Calculated properties

monoclinic Al₅Co₂MnPtAu in Pm
functional: DFT-LDA
total magnetic moment per atom: 0.12 μB per atom

hexagonal CeIr₅ in P6/mmm, external pressure of 15 GPa
functional: r2SCAN meta-GGA
V/N: 16.4 Å^3/atom
experiment: CeIr5 (P6/mmm) at ambient pressure: volume 17.43 Å³/atom (diffraction)

monoclinic Ta₄Nb₄As₃P₅ in Pm, uniaxial [100] strain of +1.6%, laterally clamped
functional: WC
D(E) averaged from about 0.4 eV below to about 0.4 eV above EF: 0.247 states/eV per atom

wurtzite CdSe, -1% [0001] uniaxial strain
functional: HSE06@PBE
computed direct gap Eg,dir: 1.328 eV
experiment: unstrained CdSe (P63mc): band gap 1.74 eV (300 K)